First-principles data

WMoO6 in P4/nmm, biaxially strained by +1% in the (110) plane / PBEsol / V/N 14.2 Å^3/atom
Mn3Fe5 in Cmm2, 3 GPa / PBEsol / V/N 10.6 Å^3/atom
TbCoAs in P63/mmc / PBE / V/N 18.5 Å^3/atom
GaB3N2P2 in P3m1 / GFN1-xTB (tight binding) / V/N 10.7 Å^3/atom
NaYPd10 in P6/mmm / PBEsol / V/N 17.2 Å^3/atom
SnMoTe4 in P3m1 / rev-vdW-DF2 / V/N 28.3 Å^3/atom
Cs2SnICl5 in I4mm, +3% biaxial strain in the (100) plane / PET-MAD-S 1.6 (machine-learned potential) / V/N 36.0 Å^3/atom
PbSnS2 in R-3m / PBEsol / V/N 24.6 Å^3/atom
HfTaC2 in R-3m / rSCAN / V/N 11.7 Å^3/atom
HfSi2O6 in C222, at 3 GPa / PET-OMAD-S (machine-learned potential) / V/N 16.4 Å^3/atom
2H-GaSb / PET-OMAD-S (machine-learned potential) / V/N 28.5 Å^3/atom
K3Sb in P6_3/mmc / PET-OMAD-S+D3(BJ) (machine-learned potential) / V/N 38.4 Å^3/atom; vs experiment: volume = 42.02 Å³/atom (diffraction)
W4GeSi7 in Pm / PBE / V/N 13.9 Å^3/atom
Cr3Si-type Nb3Pt, biaxially strained by +1% in the (001) plane / PET-OMat-S (machine-learned potential) / V/N 17.8 Å^3/atom; vs experiment: unstrained Nb3Pt (Pm-3n): volume = 17.13 Å³/atom (diffraction)
NaLiSb2Se4 in Pmm2, -1% axial strain in the [001] direction / PBE / V/N 25.3 Å^3/atom
AgCu2AuSn2 in I4mm, 1.5 GPa / PBE / V/N 18.8 Å^3/atom
Dion–Jacobson layered perovskite CsLaNb2O7 / PBEsol / V/N 15.4 Å^3/atom; vs experiment: volume = 15.49 Å³/atom (296 K, diffraction)
InGaAl2P4 in P-4m2 / GFN1-xTB (tight binding) / V/N 22.7 Å^3/atom
Al2InN3 in P-3m1 / LDA / V/N 9.5 Å^3/atom
Fe3Si in Pm-3m / SevenNet-l3i5 (machine-learned potential) / V/N 11.1 Å^3/atom; vs experiment: Fe3Si (Fm-3m): volume = 11.34 Å³/atom (diffraction)
NbSi2C3 in P3m1 / LDA / V/N 11.3 Å^3/atom
CrNbHfN3 in P3m1 / PET-OMat-S (machine-learned potential) (remark: not the ground state) / V/N 10.5 Å^3/atom
KNi2In9 in P6/mmm / PET-OMat-S (machine-learned potential) / V/N 24.9 Å^3/atom; vs experiment: volume = 23.64 Å³/atom (293 K, diffraction)
FeCoNi in I4mm, 4 GPa / MEAM (force field) / V/N 11.1 Å^3/atom
Ca3Ga8 in Immm, biaxially strained by +2% in the (001) plane / PBEsol / V/N 21.4 Å^3/atom
scheelite SrWO4, 6 GPa / PBEsol / V/N 13.5 Å^3/atom
orthorhombic GeS / rev-vdW-DF2 / V/N 20.9 Å^3/atom; vs experiment: volume = 20.54 Å³/atom (diffraction)
ScAlGa2N4 in R3m, biaxially strained by -0.8% in the (0001) plane / vdW-DF / V/N 10.1 Å^3/atom
tetragonal LLTO (LiLaTi2O6) / PW91 / V/N 11.9 Å^3/atom
InGaO3 in R3c / PBE / V/N 11.5 Å^3/atom; vs experiment: InGaO3 (P63/mmc): volume = 11.42 Å³/atom (diffraction)
CoNiCu2 in Imm2, -1.5% axial strain in the [001] direction / EAM (force field) / V/N 11.4 Å^3/atom
cubic BP / PBEsol / V/N 11.6 Å^3/atom; vs experiment: volume = 11.68 Å³/atom (diffraction)